SiGe2 in C222_1 was studied in GFN1-xTB (tight binding), where its mean atomic volume equals 22 A^3/atom.

Within rigid-ion Morse (force field), Ti2Ba3O7 in Fmm2 (remark: doubtful) is found to have a mean atomic volume of 14 A^3/atom.

Ga2Zn2O5 in R3m was studied in MACE-MPA-0 (machine-learned potential), where its mean atomic volume equals 11 A^3/atom.

Within r²SCAN, Sr2ScNbO6 in C2/m is found to have a mean atomic volume of 13 A^3/atom.

W2SnP in P4mm was studied in GGA-PBEsol, where its mean atomic volume equals 16 A^3/atom.

Within r²SCAN, Cd6Te5Se in Cm ((010) plane strained biaxially by +2.25%) is found to have a mean atomic volume of 35 A^3/atom.

Within optB88-vdW, hafnium(IV) nitride (Hf3N4) in Fd-3m is found to have a mean atomic volume of 13 A^3/atom. Experimentally, Hf3N4 (I-43d) has a volume of 10.75 Å³/atom (diffraction).

W2TaB6 in R-3m (uniaxially strained by -1.5% along [11-20]) was studied in mBEEF, where its mean atomic volume equals 9 A^3/atom.